First-principles data

NbWAl10 (space group P312), neutral Nb-on-Al antisite (site 1 of 5), 36-atom cell, from the pure elements
functional: PET-OMAD-S (machine-learned potential)
E_form: -0.5 eV

monoclinic K2GeAs2 (space group C2/c, #15), arsenic-site tin, 1 in 12
functional: HSE06@PBE
total spin magnetic moment of the cell: 1 Bohr magnetons
largest local magnetic moment (spin contribution): 0.172 Bohr magnetons

Bi3SbS3Te3, neutral sulfur monovacancy (next to 4 Bi and 2 Sb) in a sheet, 20-atom cell, from the pure elements
functional: PBE
E_form: 1.6 eV

rhombohedral WIn6O12 (space group R-3, #148)
functional: PBE
average volume per atom: 13 Å^3/atom
experimental value: volume 12.19 Å³/atom (diffraction)

HfNi3 (space group P63/mmc), Ta substituting for Hf, 1 in 6
functional: PBE
N(E) within ~0.4 eV of E_F: 0.381 states/eV per atom

rhombohedral CdHgSTe(11-20) surface (space group R3m, #160), 6.6 Å film
functional: PBEsol
ionisation energy: 5.3 eV

L21 MnCo2Si(110) surface, 7.8 Å film
functional: PBE
work function: 4.6 eV

orthorhombic MoWTaTi(010) surface (space group Cmm2, #35), 6.8 Å film
functional: EAM (force field)
specific surface energy: 2.0 J m-2

cubic FeRuPb2O6 (space group Fm-3m, #225)
functional: MACE-MPA-0 (machine-learned potential)
remark: not the ground state
bulk elastic modulus: 165 GPa

rhombohedral nickel orthotellurate (space group R3, #146), nickel-site gallium (site 3 of 3), 1 in 12
functional: PBEsol
remark: doubtful: the moment doesn't fit the electron count, so bands are partly filled on this k-mesh
total spin magnetic moment of the cell: 5.476 Bohr magnetons
largest local magnetic moment (spin contribution): 1.424 Bohr magnetons

Ca4Cl5F3 (space group P-43m)
functional: LDA
average volume per atom: 20 Å^3/atom

monoclinic Pb5S4Te (space group C2/m, #12)
functional: PET-OMat-S (machine-learned potential)
average volume per atom: 29 Å^3/atom

3R-MoSSe (space group R3m, #160), 2D sheet, 1 layer
functional: r2SCAN
remark: doubtful
ionisation energy: 6.2 eV

wurtzite cadmium selenide(10-10) surface, 7.4 Å film
functional: PBE+D3(BJ)
computed bandgap: 1.6 eV
experimental value: bulk CdSe (P63mc): band gap 1.7 eV (300 K)

cubic ruthenium(111) surface (space group Fm-3m, #225), 15.4 Å film
functional: PBEsol
remark: doubtful: it includes the strain energy of another functional's geometry
specific surface energy: 2.8 J m-2

tetragonal Ag2Sc(001) surface (space group I4/mmm, #139), 17.9 Å film
functional: LDA
work function: 4.8 eV

monoclinic ZrHf3Se6Te2 (space group Pm, #6), neutral selenium monovacancy (site 2 of 6), 24-atom cell, from the pure elements
functional: MACE-MPA-0+D3(BJ) (machine-learned potential)
E_form: 3.2 eV

inverse spinel MgGa2O4 (space group Imma)
functional: PBEsol
a-axis lattice constant: 5.827 angstrom
b lattice parameter: 5.918 angstrom
c lattice constant: 8.262 angstrom

tetragonal TiBa3O5 (space group I4/mcm, #140), neutral barium monovacancy (10-fold site), 36-atom cell
functional: LAK
total spin magnetic moment of the cell: 2 Bohr magnetons
largest local magnetic moment (spin contribution): 0.401 Bohr magnetons

trigonal HfSSe (space group P3m1, #156), 2D sheet, 1 layer
functional: HSE06@PBE
CBM depth below vacuum: 4.6 eV

L10 NiPt (space group P4/mmm), neutral Pt vacancy, 32-atom cell
functional: r2SCAN
N(E) within ~0.4 eV of E_F: 0.951 states/eV per atom
spin polarisation of the electronic states near the Fermi level: -58.12 %
total spin magnetic moment of the cell: 20.4 Bohr magnetons
largest local magnetic moment (spin contribution): 1.054 Bohr magnetons

MoPt2-type Ni2V(110) surface, 6.1 Å film
functional: MEAM (force field)
specific surface energy: 2.0 J m-2

ZrTiO4 (space group I-4m2), (100) surface, 7.8 Å film
functional: PBE
ionisation energy: 6.8 eV

rhombohedral SnPbSeTe(11-20) surface (space group R3m, #160), 6.7 Å film
functional: PBE
specific surface energy: 0.3 J m-2

Mn2AlB2 MAB phase (space group Cmmm), (100) surface, 10.1 Å film
functional: PBEsol
mean distance to the closest neighbouring atom: 1.995 angstrom
geometric slab thickness excluding atomic radii: 8.723 angstrom
minimum distance between any two atoms: 1.738 angstrom

rhombohedral GeSb2Se4(11-20) surface (space group R-3m, #166), 7.7 Å film
functional: PBEsol
specific surface energy: 0.1 J m-2

trigonal GaB2Al3N6 (space group P31m, #157), neutral gallium-on-boron antisite, 36-atom cell
functional: PBEsol
computed largest eigenvalue gap in the neighborhood of the Fermi level: 3.820 eV
computed HOMO-LUMO gap: 3.820 eV

trigonal platinum disulfide (space group P-3m1, #164)
functional: PBE+D3(BJ)
E_form: -0.5 eV atom⁻¹
experimental value: formation enthalpy -26 kcal/mol (298 K)

monoclinic Al6AsP2Sb3(010) surface (space group Cm, #8), 6.2 Å film
functional: PBEsol
specific surface energy: 0.7 J m-2

Au3In (space group Pmmn)
functional: r2SCAN
N(E) within ~0.4 eV of E_F: 0.291 states/eV per atom

PdAu (space group R-3m), Ag substituting for Au, under +0.8% of biaxial strain in the (0001) plane ({111} on the underlying cubic axes), 25% Ag
functional: vdW-DF-C09
remark: doubtful
N(E) within ~0.4 eV of E_F: 0.564 states/eV per atom

B2 ScAl (space group Pm-3m), (110) surface, 16.6 Å film
functional: r2SCAN
work function: 3.8 eV